compound	symmetry	case	method	remark	result	experimental value
antimony tritelluride	No. 166	-	DFT-LDA	-	G_VRH 29.65 GPa; polycrystalline Young's modulus (Hill) 74.63 GPa; stiffness matrix element C11 91.13 GPa; stiffness matrix element C12 25.29 GPa; stiffness matrix element C13 39.23 GPa; stiffness matrix element C33 74.11 GPa	shear modulus 18 GPa (polycrystal, 300 K, resonant ultrasound), Young's modulus 45 GPa (polycrystal, 300 K, resonant ultrasound)
TiSiO4	F-43m	-	rigid-ion Morse (force field)	-	G_VRH 34.39 GPa; polycrystalline Young's modulus (Hill) 93.32 GPa; stiffness matrix element C11 132.7 GPa; stiffness matrix element C12 96.51 GPa; stiffness matrix element C44 52.79 GPa; VRH Poisson's ratio 0.357	-
MoN2W	No. 194	-	PET-OMat-S (machine-learned potential)	-	G_VRH 216.9 GPa; polycrystalline Young's modulus (Hill) 544.1 GPa; stiffness matrix element C11 635.6 GPa; stiffness matrix element C12 243.2 GPa; stiffness matrix element C13 206.8 GPa; stiffness matrix element C33 739.2 GPa	-
CaH9Re	No. 194	-	PET-OMat-S+D3(BJ) (machine-learned potential)	-	G_VRH 16.17 GPa; polycrystalline Young's modulus (Hill) 43.00 GPa; stiffness matrix element C11 79.50 GPa; stiffness matrix element C12 18.52 GPa; stiffness matrix element C13 22.93 GPa; stiffness matrix element C33 92.76 GPa	-
HfPt3S8	No. 12	keeping the HfPt3Se8 lattice	PBE+D3(BJ)	-	G_VRH 18.32 GPa; polycrystalline Young's modulus (Hill) 41.65 GPa; VRH Poisson's ratio 0.137	-
Nb3CP2	R32	-	PET-OMat-S (machine-learned potential)	-	G_VRH 99.58 GPa; polycrystalline Young's modulus (Hill) 256.0 GPa; stiffness matrix element C11 286.9 GPa; stiffness matrix element C12 118.4 GPa; stiffness matrix element C13 157.3 GPa; stiffness matrix element C33 380.9 GPa	-
rock-salt chromium mononitride	No. 225	-	MACE-MPA-0 (machine-learned potential)	not the ground state	G_VRH 37.54 GPa; polycrystalline Young's modulus (Hill) 103.7 GPa; stiffness matrix element C11 320.0 GPa; stiffness matrix element C12 58.11 GPa; stiffness matrix element C44 10.40 GPa; VRH Poisson's ratio 0.381	Young's modulus 400 GPa (298 K); CrN (Fm-3m): C11 540 GPa (film, X-ray diffraction strain analysis of a polycrystalline coating), Poisson's ratio 0.22 (film)
wurtzite mercuric telluride	No. 186	Cmc2₁ starting structure	Stillinger-Weber (force field)	-	G_VRH 14.44 GPa; polycrystalline Young's modulus (Hill) 38.89 GPa; stiffness matrix element C11 62.67 GPa; stiffness matrix element C12 33.65 GPa; stiffness matrix element C13 30.61 GPa; stiffness matrix element C33 65.70 GPa	HgTe (F-43m): shear modulus 14.6 GPa (290 K, Hill average from single-crystal stiffnesses), Young's modulus 39.4 GPa (290 K, Hill average from single-crystal stiffnesses)
As2B5P2Sb	No. 119	-	GFN1-xTB (tight binding)	-	G_VRH 117.7 GPa; polycrystalline Young's modulus (Hill) 281.0 GPa; stiffness matrix element C11 333.5 GPa; stiffness matrix element C12 38.04 GPa; stiffness matrix element C13 89.19 GPa; stiffness matrix element C33 275.4 GPa	-
Hf2Nb3N5	R-3m	-	PET-OMAD-S (machine-learned potential)	-	G_VRH 150.1 GPa; polycrystalline Young's modulus (Hill) 382.1 GPa; stiffness matrix element C11 465.0 GPa; stiffness matrix element C12 156.2 GPa; stiffness matrix element C13 217.3 GPa; stiffness matrix element C33 416.8 GPa	-
CIn2Mn6N	No. 123	-	PET-OMat-S (machine-learned potential)	-	G_VRH 41.48 GPa; polycrystalline Young's modulus (Hill) 104.9 GPa; stiffness matrix element C11 127.1 GPa; stiffness matrix element C12 49.47 GPa; stiffness matrix element C13 48.20 GPa; stiffness matrix element C33 120.4 GPa	-
InPdSn2	No. 164	-	PET-OMat-S (machine-learned potential)	-	G_VRH 12.45 GPa; polycrystalline Young's modulus (Hill) 34.67 GPa; stiffness matrix element C11 63.76 GPa; stiffness matrix element C12 50.63 GPa; stiffness matrix element C13 38.71 GPa; stiffness matrix element C33 101.7 GPa	-
CdZnS2	P3m1	-	DFT (PBEsol)	-	G_VRH 23.33 GPa; polycrystalline Young's modulus (Hill) 62.74 GPa; stiffness matrix element C11 95.59 GPa; stiffness matrix element C12 51.74 GPa; stiffness matrix element C13 46.96 GPa	-
wurtzite MgS	P63mc	-	DFT (PBE)	-	G_VRH 19.56 GPa; polycrystalline Young's modulus (Hill) 52.55 GPa; stiffness matrix element C11 84.69 GPa; stiffness matrix element C12 46.46 GPa; stiffness matrix element C13 39.90 GPa	-
2H-aluminium nitride	-	-	DFT (PBEsol)	-	G_VRH 119.1 GPa; polycrystalline Young's modulus (Hill) 298.2 GPa; stiffness matrix element C11 378.6 GPa; stiffness matrix element C12 136.4 GPa; stiffness matrix element C13 106.7 GPa	shear modulus 127 GPa (ceramic), Young's modulus 308 GPa (ceramic, 298 K, dense), C11 410 GPa, C12 149 GPa (wurtzite, 298 K), C13 99 GPa
AgGaHg2O4	No. 10	-	MACE-MPA-0 (machine-learned potential)	-	G_VRH 12.94 GPa; polycrystalline Young's modulus (Hill) 36.85 GPa	-
In2SSe	No. 187	-	PET-MAD-S 1.6+D3(BJ) (machine-learned potential)	-	G_VRH 16.12 GPa; polycrystalline Young's modulus (Hill) 41.22 GPa; stiffness matrix element C11 73.16 GPa; stiffness matrix element C12 26.15 GPa; stiffness matrix element C13 12.89 GPa; stiffness matrix element C33 42.73 GPa	-
O9TeW2	No. 65	-	PET-MAD-S 1.6 (machine-learned potential)	-	G_VRH 117.6 GPa; polycrystalline Young's modulus (Hill) 285.6 GPa; VRH Poisson's ratio 0.214; longitudinal wave velocity of the polycrystalline aggregate 7.353 km/s; S-wave velocity of the polycrystalline material 4.434 km/s; ΘD (elastic) 594.7 K	-
Cu2O4SnZn	No. 164	-	MACE-MPA-0 (machine-learned potential)	-	G_VRH 30.50 GPa; polycrystalline Young's modulus (Hill) 83.98 GPa; stiffness matrix element C11 141.7 GPa; stiffness matrix element C12 73.73 GPa; stiffness matrix element C13 91.05 GPa; stiffness matrix element C33 294.0 GPa	-
B4CoNdNi2	No. 6	-	SevenNet-l3i5 (machine-learned potential)	-	G_VRH 74.34 GPa; polycrystalline Young's modulus (Hill) 194.4 GPa; VRH Poisson's ratio 0.308; longitudinal wave velocity of the polycrystalline aggregate 6.136 km/s; S-wave velocity of the polycrystalline material 3.233 km/s; ΘD (elastic) 489.7 K	-
LaPd2Si	No. 166	-	PET-OMat-S (machine-learned potential)	-	G_VRH 20.08 GPa; polycrystalline Young's modulus (Hill) 56.20 GPa; stiffness matrix element C11 145.4 GPa; stiffness matrix element C12 86.31 GPa; stiffness matrix element C13 69.93 GPa; stiffness matrix element C33 111.5 GPa	-
FeMnPd2	No. 119	-	PET-OMat-S (machine-learned potential)	not the ground state	G_VRH 44.80 GPa; polycrystalline Young's modulus (Hill) 119.6 GPa; stiffness matrix element C11 169.9 GPa; stiffness matrix element C12 145.0 GPa; stiffness matrix element C13 86.99 GPa; stiffness matrix element C33 138.5 GPa	-
CdSe	P63/mmc	-	DFT (PBEsol)	-	G_VRH 13.23 GPa; polycrystalline Young's modulus (Hill) 37.36 GPa; energy difference ΔE with respect to the zincblende phase 122.5 meV per atom	CdSe (P63mc): shear modulus 15 GPa (polycrystal, 298 K), Young's modulus 42 GPa
GeHfO8Si2	No. 47	-	SevenNet-0 (machine-learned potential)	-	G_VRH 126.7 GPa; polycrystalline Young's modulus (Hill) 323.9 GPa; VRH Poisson's ratio 0.278; longitudinal wave velocity of the polycrystalline aggregate 8.134 km/s; S-wave velocity of the polycrystalline material 4.508 km/s; ΘD (elastic) 702.0 K	-
WNbGe2Si2	Amm2	-	PET-OMAD-S (machine-learned potential)	-	G_VRH 130.1 GPa; polycrystalline Young's modulus (Hill) 312.9 GPa; VRH Poisson's ratio 0.202; longitudinal wave velocity of the polycrystalline aggregate 6.205 km/s; S-wave velocity of the polycrystalline material 3.792 km/s; ΘD (elastic) 509.8 K	-
2H-gallium monosulfide	-	keeping the GaSe lattice	rev-vdW-DF2	-	G_VRH 12.13 GPa; polycrystalline Young's modulus (Hill) 26.74 GPa; stiffness matrix element C11 71.20 GPa; stiffness matrix element C12 9.91 GPa; stiffness matrix element C13 -0.59 GPa	unstrained GaS (P63/mmc): C12 33 GPa (295 K, ultrasound), C13 15 GPa (295 K, ultrasound); unstrained GaS (β, P63/mmc): C11 157 GPa (single crystal, Brillouin scattering)
lead(II) metasilicate	No. 221	keeping the PbGeO3 lattice	DFT (r2SCAN)	-	G_VRH 87.74 GPa; polycrystalline Young's modulus (Hill) 216.8 GPa; stiffness matrix element C11 174.8 GPa; stiffness matrix element C12 117.5 GPa; stiffness matrix element C44 177.3 GPa	unstrained PbSiO3 (amorphous): Young's modulus 44.08 GPa
Al3N2P	P3m1	-	PET-OMat-S (machine-learned potential)	-	G_VRH 75.25 GPa; polycrystalline Young's modulus (Hill) 188.9 GPa; stiffness matrix element C11 220.9 GPa; stiffness matrix element C12 66.07 GPa; stiffness matrix element C13 70.13 GPa; stiffness matrix element C33 316.8 GPa	-
CdMn3Se4	P3m1	-	MACE-MPA-0 (machine-learned potential)	-	G_VRH 13.39 GPa; polycrystalline Young's modulus (Hill) 36.32 GPa; stiffness matrix element C11 64.48 GPa; stiffness matrix element C12 37.00 GPa; stiffness matrix element C13 30.17 GPa; stiffness matrix element C33 57.33 GPa	-
AlLa2MnO6	No. 123	-	MACE-MPA-0 (machine-learned potential)	-	G_VRH 89.35 GPa; polycrystalline Young's modulus (Hill) 228.9 GPa; stiffness matrix element C11 289.7 GPa; stiffness matrix element C12 121.6 GPa; stiffness matrix element C13 128.4 GPa; stiffness matrix element C33 238.4 GPa	-
PdPtGe	Pm	-	PET-OMAD-S (machine-learned potential)	-	G_VRH 35.39 GPa; polycrystalline Young's modulus (Hill) 99.73 GPa; VRH Poisson's ratio 0.409; longitudinal wave velocity of the polycrystalline aggregate 4.068 km/s; S-wave velocity of the polycrystalline material 1.596 km/s; ΘD (elastic) 218.8 K	-
Au3CuSn2	No. 71	-	PET-OMAD-S (machine-learned potential)	-	G_VRH 25.22 GPa; polycrystalline Young's modulus (Hill) 69.89 GPa; VRH Poisson's ratio 0.386; longitudinal wave velocity of the polycrystalline aggregate 3.208 km/s; S-wave velocity of the polycrystalline material 1.385 km/s; ΘD (elastic) 175.3 K	-